Calculated properties

| formula | symmetry | theory | result | lab value |
|---|---|---|---|---|
| γ-Ge₃N₄ | - | rVV10 | cell parameter a 8.385 Å | a = 8.213 Å (powder, X-ray diffraction) |
| WCl₄ | No. 12 | BLYP | m_spin(W) 0.00 μ_B | - |